Calculated properties

NbIr2Cu3Al2 (#156) by TM => mean density of states in a window of roughly ±0.2 eV centred on EF 0.528 states/eV per atom
C12H24MnN6O2S4 (P21/c) by r²SCAN+D3(BJ) (remark: without LO-TO splitting) => maximum zone-center phonon frequency (no LO-TO splitting) 3523 1/cm
BaMgO2 (#129) by SevenNet-l3i5 (machine-learned potential) (remark: without LO-TO splitting) => maximum zone-center phonon frequency (no LO-TO splitting) 507 1/cm
CoNi5O8 (#216), -1% biaxial strain in the (111) plane by r2SCAN (remark: doubtful: the cells may be in different spin or electronic states, so their differences needn't come from the stated change) => magnetic moment per atom 0.6 μB/atom
iron disilicide (#64), at 2 GPa by HSE06 => theoretical energy band gap 1.7 eV [expt.: FeSi2 (beta (orthorhombic), Cmce) at ambient pressure: band gap 0.81 eV (single crystal, 70 K, optical transmission)]
Au8Ag (#139), +1% uniaxial strain along [110], other dimensions held by PBEsol (remark: doubtful: the k-mesh, or the interpolation on it, may be too coarse) => strain energy 1.241 meV atom⁻¹, uniaxial stress (tension positive) 2.280 GPa
TiNb2Ga3 (#65) by HSE06 => ΔEf -0.4 eV per atom
SbB3P3As (Cm) by LAK (remark: doubtful: it includes the strain energy of another functional's geometry) => ΔEf 0.2 eV per atom
Ag2SnSe2Te (#36), at 1.5 GPa by HSE06 => theoretical minimum direct band gap 0.877 eV
ordered Ta2.5Nb0.5S4 (#6) by PBEsol => atomic volume 19 Å3/atom
Ir3WO8 (#71) by PBEsol => atomic volume 11 Å3/atom
CaScIrPt (#38) by r2SCAN (remark: doubtful: it relaxed to a cell whose proportions differ from the given one's by over 8%) => lowest zone-centre optic mode frequency (negative when imaginary) 69.83 1/cm
ZrIrCo (#74) by SG4 => mean density of states in a window of roughly ±0.2 eV centred on EF 1.152 states/eV per atom
C5H6IN3O2 (#19), at 2 GPa by MN12-SX => theoretical energy band gap 2.5 eV [expt.: C5H6IN3O2 (P212121) at ambient pressure: optical gap 2.53 eV (UV-Vis transmission cutoff)]
C18H12N4 (P-1), at 1 GPa by DD-r²SCANH => theoretical minimum direct band gap 2.786 eV
NpCuPO (#129) by MACE-MPA-0 (machine-learned potential) => atomic volume 15 Å3/atom [expt.: volume 14.57 Å³/atom (100 K, diffraction)]
MnB2GeO6 (#148), spins ferromagnetic by HISS => atomic volume 9 Å3/atom
AgHg2InS4 (#31) by HSE06 => theoretical minimum direct band gap 1.027 eV
Fe4PtNi (#65), +1.6% biaxial strain in the (001) plane by PBEsol+DMFT => theoretical energy band gap 0.0 eV
AgCuSe6 (#12) by r²SCAN+rVV10 => shortest center-to-vertex distance in the Ag coordination polyhedron 2.631 Å, distance from Ag to its farthest first-shell neighbor 2.631 Å
Cs2KVBr6 (Fm-3m), spins ferromagnetic by LDA => magnetic moment per atom 0.2 μB/atom
BaCaAl2O5 (#8), on the lattice of SrCaAl2O5 by PBEsol => strong-absorption edge at α = 10 × 10⁴ cm⁻¹ 4.197 eV, reflectance at 589 nm 12.07 %, n(589 nm) 2.065, extinction coefficient at 589 nm 0.000, n(193 nm) 2.500, extinction coefficient at 193 nm 0.489
ordered Ta0.5Nb0.5W (#225) by PBEsol+DMFT => theoretical energy band gap 0.0 eV
ordered ZnS0.75Te0.25 (#160), at 6 GPa by WC => atomic volume 20 Å3/atom